silicon dioxide [Fdd2]
functional: HSE06
calculated minimum direct band gap: 7.62 eV
expt.: SiO2 (P42/mnm): optical gap = 8.75 eV (single crystal, 290 K, optical absorption threshold)

K2Sn2O3 [I213], wavelength: 580, thickness: 600, diameter: 10, bias: 0.5, gap: HSE06, bands: semilocal
functional: HSE06, with r2SCAN's spin-orbit correction
calculated photodiode band gap: 1.64 eV